Simulation summary

## zirconium carbide (ZrC) (P6₃mc)
PBE results
electronic DOS in a window of about ±0.4 eV centered on the Fermi energy: 0.098 states/eV per atom

## zirconium disulfide (ZrS₂), two-dimensional (2D) nanosheet, bilayer, 180° twist, S on top of S
r²SCAN results
theoretical E_g: 1.26 eV

## CoNiGe₄ (P4/mmm)
PBE results
ρ: 7.306 g/cc
mean distance to the closest neighbouring atom: 2.462 Å
cell length a: 4.038 Å
c-axis lattice parameter: 5.688 Å
mean nearest-neighbour (NN) distance of germanium for a coordination number of 10: 2.699 Å

## Mo₄SeTe₇ (Pm)
rev-vdW-DF2 results
atomic volume: 24.8 Å³/atom

## Sn₂Si₂CGe₃ (Pmm2)
MACE-MPA-0 (machine-learned potential) results
ΔH_f: 0.24 eV/atom

## Ge2SnSiO8 (P1), 1 + 1 superlattice
PBE results
CBM effective mass: 0.52 m₀

## Y₂Fe₂CuNi₆Pt (P-6m2), m/n superlattice, m = 1, n = 1
r²SCAN results
net spin moment: 0.68 μB per atom

## TiPdPtNiSi₄ (Pm), m/n superlattice, m = 1, n = 1
PBE results
ρ: 7.305 g/cc
mean distance to the closest neighbouring atom: 2.425 Å
cell length a: 5.515 Å
b-axis lattice constant: 3.495 Å
c-axis lattice parameter: 6.136 Å
conventional-cell β: 90.87 deg

## GaScAs2 (R3m)
PBE results
ρ: 4.156 g/cc
mean distance to the closest neighbouring atom: 2.543 Å
cell length a: 4.154 Å
c-axis lattice parameter: 21.21 Å
mean nearest-neighbour (NN) distance of scandium for a coordination number of 4: 2.631 Å

## CoCu (P4/mmm), 1 + 1 superlattice
PBE results
ρ × λ (directional average): 7.325 10⁻¹⁶ Ω m²
product of resistivity and electron mean free path in the ab plane: 6.981 10⁻¹⁶ Ω m²
ρλ along the c-axis: 8.128 10⁻¹⁶ Ω m²

## C15 MgZn₂
PBE results
atomic volume: 16.7 Å³/atom
experiment: MgZn2 (P63/mmc): volume 16.23 Å³/atom (diffraction)

## Ga₂SeS, two-dimensional (2D) nanosheet, parallel-stacked bilayer, Se on top of S
PBE+D3(BJ) results
cell length a: 3.689 Å
mean distance to the closest neighbouring atom: 2.419 Å
distance between the outermost atomic planes: 13.24 Å
interlayer separation d (center to center): 8.486 Å

## InBiPBr, two-dimensional (2D) nanosheet
r2SCAN+D3(BJ) results
remark: doubtful
work function: 4.88 eV

## ZrSSe, sheet, two layers, parallel, S over Zr
HSEsol results
remark: doubtful
electron affinity χ: 5.31 eV

## Ni₄GeSi₃ (Pm)
PBE results
atomic volume: 12.6 Å³/atom

## NaLiTi₄O₆ (P-3m1), m/n superlattice, m = 2, n = 2
PBE results
atomic volume: 10.0 Å³/atom